{"formula": "Co2Fe", "case": "(0001) slab, approx. thickness: 12 Å, orientation: {111} (parent cubic basis), substitution: Ir for outermost Co", "xc": "PW91", "work function [eV]": 5.25}
{"formula": "trigonal tellurium", "case": "(10-11) surface, 8.4 Å slab", "xc": "revPBE+D3(BJ)", "work function [eV]": 5.17, "experimental value": "Te (P3121): work function 4.95 eV"}
{"formula": "L12 InAg3", "case": "(1 1 1) surface, 7.2 Å slab", "xc": "PBE", "work function [eV]": 4.33}
{"formula": "orthorhombic Nb2AsP", "sg": "No. 44", "case": "(0 1 0) surface, 6.8 Å slab", "xc": "RPBE", "work function [eV]": 4.46}
{"formula": "hexagonal Sn2CuAu", "sg": "No. 187", "case": "(11-20) surface, 4.2 Å slab", "xc": "PBEsol", "work function [eV]": 4.44}
{"formula": "orthorhombic NiFeB2", "sg": "No. 31", "case": "(1 0 0) surface, 9.2 Å slab", "xc": "PBEsol", "remark": "doubtful", "work function [eV]": 5.18}
{"formula": "tetragonal WNbC2", "sg": "No. 123", "case": "(1 1 0) surface, 6.6 Å slab", "xc": "PBE", "work function [eV]": 4.03}
{"formula": "rhombohedral HfBaO2", "sg": "No. 160", "case": "(11-20) surface, 7.3 Å slab", "xc": "PBEsol", "work function [eV]": 2.30}
{"formula": "orthorhombic Ti2CN", "sg": "No. 59", "case": "(1 0 0) surface, 9.0 Å slab", "xc": "LDA", "work function [eV]": 4.00}
{"formula": "monoclinic TaHfSe4", "sg": "No. 12", "case": "two-dimensional structure, 1-layer", "xc": "LDA", "work function [eV]": 5.09}
{"formula": "monoclinic Hf2SSe2Te", "sg": "No. 8", "case": "two-dimensional structure, 1-layer", "xc": "PBE+D3(BJ)", "work function [eV]": 4.82}
{"formula": "Hf2NP", "sg": "R-3m", "case": "(11-20) surface, 6.8 Å film", "xc": "PBE", "work function [eV]": 3.80}
{"formula": "CdI2-type iron diiodide", "case": "two-dimensional structure, 3-layer-thick film", "xc": "rev-vdW-DF2", "remark": "not the ground state", "work function [eV]": 5.15}
{"formula": "tetragonal WSi2", "sg": "I4/mmm", "case": "(110) surface, 4.5 Å film", "xc": "PBEsol", "work function [eV]": 4.46, "experimental value": "WSi2 (I4/mmm): work function 4.7 eV (approximate mid-value of reported values)"}
{"formula": "B31 manganese monophosphide", "case": "(0 0 1) surface, 8.8 Å slab", "xc": "PBE", "work function [eV]": 4.94}
{"formula": "rhombohedral PbSiGe2", "sg": "No. 160", "case": "(11-20) surface, 6.2 Å slab", "xc": "PBEsol", "work function [eV]": 4.71}